Computed values

Task: estimate the DFT (PBEsol) result for FMnSbSr (P4/nmm) (+0.75% isotropic strain within the (001) plane).
Answer: largest atomic spin magnetic moment 3.532 Bohr magnetons, ΔE vs. the undeformed cell 0.469 meV per atom and ⟨σ∥⟩ (tension positive) 0.539 GPa

Task: estimate the DFT (PBEsol) result for ScYN2 (P4/mmm).
Answer: V/N 12.8 A^3/atom

Task: estimate the PET-OMAD-S (machine-learned potential) result for Cs2Ge3I9Rb (P-3m1).
Answer: incompressibility 19 GPa

Task: estimate the PET-OMat-S (machine-learned potential) result for CaS3SeZn3 (P3m1).
Answer: lowest q = 0 optical phonon frequency ν_opt (minus sign if imaginary) 13.45 cm^-1

Task: estimate the DFT (PBE) result for GeSi2O6 (C2) (+1.5% biaxial strain in the (010) plane, other dimensions held).
Answer: electron effective mass m* 0.55 mₑ

Task: estimate the DFT (PBEsol) result for Cu (Fm-3m).
Answer: elastic stiffness constant C44 92.03 GPa, ν (Hill average) 0.341, polycrystalline longitudinal sound velocity 5.119 km/s, polycrystalline shear wave velocity 2.514 km/s and Debye temperature ΘD from the average sound velocity 374.0 K
When it is measured, the C44 is 75.3 GPa (fcc, single crystal, 298 K), the Poisson's ratio is 0.35 (fcc, 293 K), the longitudinal speed of sound is 4800 m/s (ultrasound), the transverse speed of sound is 2.325 km/s (polycrystal, 295 K) and the Debye temperature is 315 K (fcc, mean value).

Task: estimate the PET-MAD-S 1.6 (machine-learned potential) result for FH3MgZn (Amm2) (remark: without LO-TO splitting).
Answer: highest-frequency Γ mode without LO–TO splitting 1519 cm^-1

Task: estimate the DFT (PBE) result for CCaSeZr (P3m1).
Answer: V/N 26.5 A^3/atom

Task: estimate the r2SCAN meta-GGA result for O3PbZr (Amm2).
Answer: theoretical band gap 3.09 eV

Task: estimate the DFT (PBEsol) result for HfMo2N3 (P-6m2) (+2.4% biaxial strain in the (0001) plane, other dimensions held).
Answer: theoretical band gap 0.00 eV

Task: estimate the r2SCAN meta-GGA result for ordered HfW0.5Mo1.5N3 (P3m1) (external pressure of 3 GPa).
Answer: V/N 10.5 A^3/atom

Task: estimate the DFT-LDA result for GeO3Zn2 (P3m1).
Answer: theoretical smallest direct gap 0.906 eV

Task: estimate the PET-OMat-S (machine-learned potential) result for CoPt3Si4 (Pm).
Answer: incompressibility 181 GPa

Q: What does r2SCAN meta-GGA give for Ti3Co3PbSi2 (P-62m)?
A: The theoretical band gap is 0.00 eV.

Q: What does PBEsol0 give for ordered Sn0.5Ge0.25Si0.25 (R3m) (external pressure of 0.5 GPa)?
A: The theoretical band gap is 1.10 eV.

Task: estimate the PBE+U result for CuGdO8W2 (P-1).
Answer: largest atomic spin magnetic moment 6.840 Bohr magnetons

Q: What does DFT (PBE) give for MgZnO2 (Pmn21)?
A: The theoretical band gap is 1.91 eV.
In the lab, Mg0.5Zn0.5O (alloy) shows a band gap of 4.5 eV (film).

Task: estimate the DFT (PBE) result for ordered Si0.5Ge0.5 (Amm2) (-1.2% isotropic strain within the (100) plane).
Answer: reciprocal of the direction-averaged inverse hole effective mass 0.176 mₑ, ΔE vs. the undeformed cell 3.542 meV per atom and ⟨σ∥⟩ (tension positive) -2.149 GPa

Q: What does rev-vdW-DF2 give for HgP2Rb4 (R-3m)?
A: The electron effective mass m* is 0.26 mₑ.

Task: estimate the PET-OMAD-S (machine-learned potential) result for ordered Mg0.5Cd0.5S (R-3m) (external pressure of 4 GPa).
Answer: V/N 17.8 A^3/atom

Task: estimate the DFT-LDA result for ZrTiCu2 (Cm).
Answer: net spin moment 0.00 μB/atom

Task: estimate the r2SCAN meta-GGA result for AgAu2CuSn2 (Cmcm) (+2.4% biaxial strain in (001), no Poisson relaxation) (remark: doubtful).
Answer: ΔE vs. the undeformed cell 13.68 meV per atom

Task: estimate the DFT-LDA result for CuAu-ordered Ga0.5Al0.5As.
Answer: density 4.619 g/cm³, mean nearest-neighbour distance 2.432 angstrom, unit-cell edge length a 3.974 angstrom, c lattice constant 5.612 angstrom and shortest interatomic distance involving Ga 2.432 angstrom

Q: What does r2SCAN meta-GGA give for ordered Zr0.5Ti0.5O2 (Cmmm) (+1% isotropic strain within the (001) plane) (remark: doubtful)?
A: The electron effective mass m* is 0.91 mₑ.

Q: What does r2SCAN meta-GGA give for Co2Pd (P-3m1)?
A: The net spin moment is 1.36 μB/atom.

Task: estimate the DFT (PBE) result for Cd4Hg2SSe5 (P3m1) (remark: doubtful).
Answer: elastic stiffness constant C44 11.65 GPa, ν (Hill average) 0.367, polycrystalline longitudinal sound velocity 3.232 km/s, polycrystalline shear wave velocity 1.481 km/s and Debye temperature ΘD from the average sound velocity 161.1 K

Task: estimate the DFT (PBE) result for Ge3Pd3PtSi (Pm).
Answer: mean density of states in a window of roughly ±0.2 eV centred on EF 0.265 states/eV per atom

Task: estimate the PBE+D3(BJ) result for 1T-Se2Sn (ε_[11-20] = +2.25%, uniaxial).
Answer: lowest q = 0 optical phonon frequency ν_opt (minus sign if imaginary) 123.8 cm^-1

Task: estimate the DFT (PBE) result for ordered NbAs0.5P0.5 (Imm2).
Answer: mean density of states in a window of roughly ±0.4 eV centred on EF 0.287 states/eV per atom

Q: What does rev-vdW-DF2 give for epsilon-NTa (P-62m) (+3% isotropic strain within the (0001) plane)?
A: The theoretical band gap is 0.00 eV.
In the lab, unstrained NTa (ε, hexagonal, P-62m) shows a band gap of 0 eV (a metal, no gap).

Task: estimate the PET-OMAD-S+D3(BJ) (machine-learned potential) result for BaO6PbTi2 (Amm2) (+0.75% isotropic strain within the (001) plane).
Answer: V/N 12.3 A^3/atom

Q: What does DFT (PBEsol) give for Mo2Nb2W (I4/mmm) (ε_[100] = -3%, uniaxial)?
A: The mean density of states in a window of roughly ±0.2 eV centred on EF is 0.533 states/eV per atom.